DFT results

Calculations on C5H5NTe3 [P-1, no. 2] with rVV10 (remark: doubtful: the gap is so narrow that the bands may be inverted) yield a m_e* of 1.10 m_0.
With r2SCAN meta-GGA, we obtain for Mg2CdZn4O7 [R3m, no. 160] (-3% uniaxial deformation along [0001]) a volume per atom of 12.3 A^3/atom.
With r2SCAN+D3(BJ), we obtain for Te2Se [R3m, no. 160] (+1.2% equibiaxial strain in (0001)) a calculated E_gap of 0.48 eV.
Calculations on TaFe2Al [P4/mmm, no. 123] (using the VFe2Al cell parameters) with DFT (PBEsol) yield a lowest zone-center optical phonon frequency (negative if imaginary) of 176.6 cm⁻¹.
With r2SCAN meta-GGA, we obtain for MgCd3O4 [Pmmm, no. 47] (+3% equibiaxial strain in (001)) a volume per atom of 12.8 A^3/atom.
Calculations on Fe2Pt3Ni7 [C2/m, no. 12] with r2SCAN+rVV10 yield an E_f of -0.18 eV atom⁻¹.
With HSE06 hybrid DFT, we obtain for Si2SbTe2Se [Pm] a calculated E_gap of 0.00 eV.
Calculations on W2MoCrN4 [P-6, no. 174] with PET-OMat-S (machine-learned potential) yield a compression modulus of 351 GPa.
With MACE-MPA-0 (machine-learned potential), we obtain for Fe9Al2Pt [P-3m1] an E_f of -0.12 eV atom⁻¹.
With MVS, we obtain for Sc3Ti3FeBiSb [P-62c] a magnetic moment per atom of 0.33 μB/atom.
With AM05, we obtain for Sc2TiCu [P4/mmm] a D(E) averaged from about 0.2 eV below to about 0.2 eV above E_F of 1.182 states/eV per atom and a ⟨v_F⟩ of 2.362 10⁵ m/s.
Calculations on Re3SnS4Te4 [R3m, no. 160] with r2SCAN meta-GGA yield a volume per atom of 25.0 A^3/atom.
With r2SCAN meta-GGA, we obtain for YMnFeGe2 [I-4m2, no. 119] (-0.75% equibiaxial strain in (001)) (remark: doubtful) a volume per atom of 17.1 A^3/atom.
Calculations on rock-salt MgS [Fm-3m] with DFT (PBEsol) (remark: without LO-TO splitting) yield a highest Γ-point phonon frequency of 245 cm⁻¹. Experiment gives MgS (Fm-3m) a highest zone-centre phonon of 240 cm⁻¹ (infrared spectroscopy).
Calculations on Hg3SSe2 [P3m1] (-1% uniaxial strain along [0001]) with MACE-MPA-0 (machine-learned potential) yield a volume per atom of 29.6 A^3/atom.
Calculations on LaTiNO2 [Pmma, no. 51] with r2SCAN meta-GGA yield an E_f of -3.02 eV atom⁻¹.
With HSE06 hybrid DFT, we obtain for L12 PdCu3 [Pm-3m] (+0.75% uniaxial strain along [110]) a calculated E_gap of 0.00 eV. Experiment gives unstrained PdCu3 (Fm-3m) a band gap of 0 eV (a metal, no gap).
With r2SCAN meta-GGA, we obtain for LiYbSi [P-6m2, no. 187] an E_f of -0.45 eV atom⁻¹.
Calculations on Au5ScS4 [P-1] with DFT (PBEsol) yield a calculated E_gap of 0.00 eV.
Calculations on Gd2AgPtAl8Ge4 [C2/m] with HSE06 hybrid DFT yield an E_f of -0.53 eV atom⁻¹.
Calculations on HgZn4S3Se2 [I-4m2, no. 119] with PET-MAD-S 1.6 (machine-learned potential) yield a lowest zone-center optical phonon frequency (negative if imaginary) of 15.84 cm⁻¹.
Calculations on In3AlN2As2 [P3m1] with HSE06 hybrid DFT yield an E_f of 0.05 eV atom⁻¹.
With r2SCAN meta-GGA, we obtain for Na3Ba3As2Bi [P-62m] a m_e* of 0.21 m_0.
Calculations on (pentafluorophenyl)silver(I) [Cmcm, no. 63] (+3.38% shear, axes [001] and [100]) with PET-MAD-S 1.6+D3(BJ) (machine-learned potential) yield a total energy per atom referenced to zero strain of 0.136 meV atom⁻¹ and a shear stress τ of 0.105 GPa.
With r2SCAN meta-GGA, we obtain for MgScAu4Zn2 [R-3m] (R-3m order with 100% unlike pairs) a volume per atom of 17.0 A^3/atom.
Calculations on LiZrPdIn [P4/nmm, no. 129] (using the LiZrNiIn cell parameters) with r2SCAN meta-GGA yield a D(E) averaged from about 0.2 eV below to about 0.2 eV above E_F of 0.479 states/eV per atom.
Calculations on CaAg2S2 [P-3m1, no. 164] (under 5 GPa) with DFT-LDA yield a hole eff. mass (directional harmonic avg.) of 0.344 m_0 and a median energy of optical transitions of 4.760 eV.
With DFT (PBEsol), we obtain for Sn5OTe4 [R-3m, no. 166] an E_f of -0.34 eV atom⁻¹.
With optB88-vdW, we obtain for copper [Im-3m, no. 229] a D(E) averaged from about 0.2 eV below to about 0.2 eV above E_F of 0.315 states/eV per atom, a ⟨v_F⟩ of 10.90 10⁵ m/s, an elastic stiffness c11 of 127.5 GPa, an elastic stiffness c12 of 140.6 GPa and an elastic stiffness c44 of 90.38 GPa.
With r2SCAN+SOC, we obtain for MoWCoNi2Si4 [C2, no. 5] (under 16 GPa) a D(E) averaged from about 0.4 eV below to about 0.4 eV above E_F of 0.425 states/eV per atom.
Calculations on barium aluminum niobate [Fm-3m, no. 225] with r2SCAN meta-GGA yield a Poisson's ratio (Voigt–Reuss–Hill average) of 0.248, a longitudinal sound speed in the polycrystalline material of 7.029 km/s, a shear sound speed (polycrystalline) of 4.068 km/s and a Θ_D (elastic) of 576.7 K.
With DFT-LDA, we obtain for Sr3CaAu6Ag2 [F222, no. 22] (under 0.5 GPa) a D(E) averaged from about 0.4 eV below to about 0.4 eV above E_F of 0.342 states/eV per atom.